Formula	Space group	Case	Method	Remark	Result	measured
RuTaO₄	I4₁md	-	OFR2	-	total magnetic moment per atom 0.16 Bohr magnetons per atom	-
CdZn₄S₂Te₃	Cm	-	r2SCAN	-	static dielectric constant 10.4	-
BiBr₃	C2/m	under biaxial strain of -0.5% in the (001) plane	HISS	-	calculated direct band gap 3.749 eV	-
NaGaSnO4	I-4	-	PET-OMAD-S (machine-learned potential)	-	incompressibility 39 GPa	-
Ga9NAs8	P31m	+2.4% biaxial strain in the (10-10) plane	r2SCAN	doubtful: differences from other cells or methods may come from unequal k-meshes, smearings or other settings	lowest ω_opt(Γ) (< 0 if imaginary) 60.26 cm^-1	-
RbCsBr2	R-3m	-	r2SCAN+SOC	-	volume 45.1 Å³ per atom	-
La₄Zr	R3̄m	at 2 GPa	PBEsol	-	volume 29.0 Å³ per atom	-
MnFe₂Ga₃	Cmmm	-	PBEsol	-	total magnetic moment per atom 0.00 Bohr magnetons per atom	-
ordered Mg₀.₅Cd₀.₅Se	P4̄m2	-	vdW-DF-C09	-	calculated energy band gap 1.47 eV	-
CsRb₅Au₂Br₄	C2/m	-	r2SCAN	-	minimum distance from Rb to its nearest neighbors 3.422 Å; longest Rb–X distance (X = first-shell neighbor) 3.524 Å	-
InAl4N2As3	R3m	-	r2SCAN	-	lowest ω_opt(Γ) (< 0 if imaginary) 48.12 cm^-1	-
LiCuGa₂Se₄	I4̄2m	under uniaxial strain of +0.5% in the [100] direction	HSE06	-	calculated direct band gap 1.585 eV; energy relative to the unstrained structure 0.077 meV/atom; uniaxial stress (tension positive) 0.216 GPa	-
In₄NAs₃	P3m1	at 6 GPa	MACE-MPA-0 (machine-learned potential)	-	lowest ω_opt(Γ) (< 0 if imaginary) 26.74 cm^-1	-
CsAlF4	P4/mmm	-	AK13	-	mean clamped-ion dielectric constant 2.032; polarization-averaged long-wavelength refractive index 1.425; ne − no -0.024	-
Cu₂HgI₄	P4̄2m	-	PET-OMAD-S (machine-learned potential)	-	volume 32.2 Å³ per atom	volume = 32.40 Å³/atom (diffraction)
wurtzite CdTe	-	+1% axial strain along [0001] at fixed cross-section	r2SCAN	-	energy relative to the unstrained structure 0.757 meV/atom; uniaxial stress (tension positive) 0.683 GPa	-
SrRuO₄F	C2/m	-	PBEsol	-	total magnetic moment per atom 0.14 Bohr magnetons per atom	-
YCo4Ga	F-43m	-3% uniaxial strain along [001]	HSE06	-	volume 15.0 Å³ per atom	-
SrYZn	P4/nmm	-	AM05	-	volume 31.4 Å³ per atom	-
rock-salt LaS	-	-	r2SCAN-L	-	volume 25.3 Å³ per atom	volume = 25.08 Å³/atom (diffraction)
HP-LaPdSn	-	under uniaxial strain of +1.5% in the [112̄0] direction	WC	-	density of states within about 0.2 eV of the Fermi energy 0.301 states/eV per atom	-
Ga₂Se₂S	Cm	-	r2SCAN+D4	-	mixing enthalpy with respect to Cm Ga₂S₃ and Cm Ga₂Se₃ 5.330 meV/atom	-
Sc₃RbCu₂O₆	C2/m	-	rSCAN	-	average electron effective mass 0.66 mₑ	-
CuHg₂GaTeSe₂S	P1	-	PBEsol	-	volume 25.3 Å³ per atom	-